Hf3Rh5 (Pbam): theory against experiment

Volume
- calculated, HSE06: 16.07 Å³/atom
- calculated, BLYP: 17.24 Å³/atom
- calculated, PBEsol: 15.84 Å³/atom
- calculated, r2SCAN: 16.11 Å³/atom
- calculated, PET-OMAD-S (machine-learned potential): 15.79 Å³/atom
- expt.: 15.90 Å³/atom (diffraction)